Compound & Space group & System & Theory & Remark & Result & experiment \\
\hline
rutile SnO2 & P42/mnm & As substituting for O, 1 in 16 & M08-HX & - & computed widest gap near the Fermi level 4.009 eV; computed gap between filled and empty levels 4.009 eV; net spin moment of the cell 1 μB; largest spin moment on one atom 0.460 μB & undoped SnO2 (P42/mnm): band gap 3.6 eV (300 K, optical) \\
HfPtPd2 & P4/mmm & neutral Hf-on-Pt antisite, 32-atom cell, from the pure elements & r2SCAN meta-GGA & - & formation energy 2.90 eV & - \\
Ca2MgPd2 & Immm & (1 0 0)-oriented surface, 8.6 Å film & DFT (PBEsol) & - & density of states within about 0.2 eV of the Fermi level 0.511 states/eV per atom & - \\
Pd6Sn2Si & - & thin film exposing the (10-10) face, about 12 Å thick (on the ordered crystal's own axes) & HISS+SOC & - & density of states within about 0.2 eV of the Fermi level 0.233 states/eV per atom & - \\
Pd8InAl2 & C2/m & (100) surface, 6.4 Å film & r2SCAN meta-GGA & - & work function 4.64 eV & - \\
alpha-tungsten monoboride & I41/amd & (1 0 0)-oriented surface, 4.7 Å film & HSEsol & doubtful: it includes the strain energy of another functional's geometry & surface energy 4.20 J/m2 & - \\
La5Pd5Zn2 & C2/m & - & vdW-DF & - & density of states within about 0.4 eV of the Fermi level 0.692 states/eV per atom & - \\
Al2S2Se & C2/m & - & rVV10 & - & lowest optical phonon at the zone centre (negative if imaginary) 47.08 cm⁻¹ & - \\
V4W & R-3m & - & PET-OMat-S (machine-learned potential) & - & shear modulus (Hill average) 30.75 GPa; Young's modulus (Hill average) 87.51 GPa; elastic constant C11 229.3 GPa; elastic constant C12 164.5 GPa; elastic constant C13 174.3 GPa; elastic constant C33 216.2 GPa & - \\
RbAgS3 & C2/c & (0 0 1)-oriented surface, 10.5 Å film & HSE06 hybrid DFT & - & ionization potential 5.11 eV & - \\
Ca3IrSn3 & P-1 & neutral vacancy on the calcium sublattice (V_Ca) (8-fold site), 28-atom cell, from the pure elements & r2SCAN meta-GGA & - & formation energy 2.93 eV & - \\
In2AlPSb2 & I-4m2 & Si substituting for Al, 1 in 5 & PET-OMat-S (machine-learned potential) & - & substitution energy 0.93 eV & - \\
Fe7Co & Pmmm & substitutional gold impurity at the cobalt site (Au_Co), 1 in 4 & DFT (PBEsol) & - & lattice constant a 2.807 Å; lattice constant b 3.986 Å; lattice constant c 7.989 Å; mean distance from the doped site to its 8 nearest neighbours 2.537 Å; change in volume per atom 2.386 % & - \\
cesium dibromoiodide (CsIBr2) & R-3m & - & r2SCAN meta-GGA & - & computed smallest direct gap 2.418 eV & - \\
Ta7Ni6 & R-3m & - & DFT (PBEsol) & - & elastic constant C33 410.3 GPa; elastic constant C44 85.20 GPa; Poisson's ratio (Hill average) 0.303; longitudinal speed of sound in a polycrystal 5.063 km/s; transverse speed of sound in a polycrystal 2.693 km/s; elastic Debye temperature 371.2 K & - \\
Sc2Sb & - & thin film exposing the (101) face, about 7 Å thick & DFT (PBEsol) & - & lattice constant a 4.164 Å; lattice constant b 8.801 Å; mean distance to the nearest neighbour 2.830 Å; height between the outermost atoms 5.570 Å & - \\